Calculated properties

- GeBi2SeTe3 (space group R3m), ultrathin sheet, 1 ML: HSE06 (remark: doubtful: the step to a band edge, which was taken from another method's bands, may not hold here) calculated smallest direct gap 0.779 eV
- α-LiFeO2-type lithium indium oxide(001) surface, slab thickness = 9.3 Å: PBEsol calculated smallest direct gap 1.666 eV
- GaAlS3 (space group C2/m): PBE calculated smallest direct gap 1.315 eV
- potassium phosphide(0001) surface (space group P63/mmc), slab thickness = 5.1 Å: PBE calculated smallest direct gap 0.358 eV
- Cd2AsCl(11-20) surface (space group P3m1), slab thickness = 8.9 Å: revPBE+D3(BJ) calculated smallest direct gap 0.819 eV
- boron nitride (space group P-6m2), ultrathin sheet, layer count 3: HSE06@PBE calculated smallest direct gap 5.959 eV; vs observed: BN (hexagonal layered, P63/mmc): smallest direct gap 6.36 eV (film, 300 K, photocurrent excitation spectroscopy)
- ordered HgS0.5Se0.5(11-20) surface (space group P3m1), slab thickness = 4.3 Å: PBE calculated smallest direct gap 1.482 eV
- ordered In0.4Ga0.6As(010) surface (space group Cm), slab thickness = 6.2 Å: HSE06 calculated smallest direct gap 1.346 eV; vs observed: In0.4Ga0.6As (alloy, F-43m): band gap 0.9 eV (polycrystal, direct, n-type, extrapolated to 0 K, optical absorption)
- TiAsCl (space group P3m1), ultrathin sheet, 1 ML: r2SCAN+rVV10 calculated smallest direct gap 1.218 eV
- γ-lithium aluminum oxide(001) surface, slab thickness = 4.7 Å: PBEsol calculated smallest direct gap 3.530 eV
- ordered Sn0.5Ge0.5S0.5Se0.5 (space group Pmc21), ultrathin sheet, 1 ML: PBE calculated smallest direct gap 1.524 eV
- monoclinic yttrium niobate(010) surface, slab thickness = 10.9 Å: HSE06@PBE calculated smallest direct gap 5.586 eV; vs observed: bulk YNbO4 (monoclinic fergusonite, C2/c): band gap 4.55 eV (powder, UV-vis diffuse reflectance)
- TiO2-II (space group Pbcn), (001) surface, 9.8 Å film: HSE06 calculated smallest direct gap 4.086 eV; vs observed: bulk TiO2 (anatase, I41/amd): smallest direct gap 3.5 eV
- tungstenite (tungsten disulfide) (space group P63/mmc): LDA calculated smallest direct gap 1.773 eV; vs observed: smallest direct gap 1.97 eV (roughly, as the A exciton's energy, at an unstated temperature, by spectroscopic ellipsometry, on exfoliated multilayer flakes)
- ordered Bi2Se0.5Te2.5 (space group P2/m), ultrathin sheet, layer count 2: HSE06 calculated smallest direct gap 0.885 eV
- HT-clinoenstatite magnesium metasilicate(001) surface, slab thickness = 7.4 Å: HSE06@PBE calculated smallest direct gap 5.064 eV; vs observed: bulk MgSiO3 (enstatite, Pbca): band gap 8.8 eV (300 K, normal-incidence specular reflectance)
- ordered Hf0.5Zr0.5O2(010) surface (space group P21/c), slab thickness = 9.8 Å: r²SCAN calculated smallest direct gap 4.548 eV
- HfSnS4 (space group C2/m), ultrathin sheet, layer count 2: HSE06 calculated smallest direct gap 1.777 eV
- In5P2AsSb2 (space group Cm), (010) surface, 6.5 Å film: PBE+D3(BJ) calculated smallest direct gap 0.664 eV
- LiAlPI(11-20) surface (space group R3m), slab thickness = 6.3 Å: vdW-DF-cx (remark: doubtful: the cells may differ in a second way, such as a distortion that only some of them made, so their differences needn't come from the stated change) calculated smallest direct gap 1.466 eV
- chalcopyrite CuInS2 (space group I-42d), (110) surface, 5.9 Å film: HSE06 calculated smallest direct gap 1.976 eV; vs observed: bulk CuInS2 (chalcopyrite, I-42d): band gap 1.53 eV
- MgCdZn3Se5 (space group Imm2): BLYP calculated smallest direct gap 1.377 eV
- ordered GaTe0.5Se0.5 (space group P3m1), ultrathin sheet, layer count 3: LDA calculated smallest direct gap 0.584 eV; vs observed: GaTe0.5Se0.5 (alloy, monoclinic, C2/m): band gap 1.8 eV (nanostructure, photoluminescence)
- ordered Mg0.5Zn0.5O(010) surface (space group Cm), slab thickness = 6.5 Å: HSE06@PBE calculated smallest direct gap 3.877 eV; vs observed: Mg0.5Zn0.5O (alloy, P63mc): band gap 4.5 eV (film)